DFT results

compound; space group; method; result; measured
NaVMoO6; P-1; r²SCAN; net magnetic moment 0.00 μB per atom; -
orthorhombic Ti₂O₃; Pbcn; PBEsol; volume 9.9 Å³ per atom; Ti2O3 (R-3c): volume = 10.53 Å³/atom (diffraction)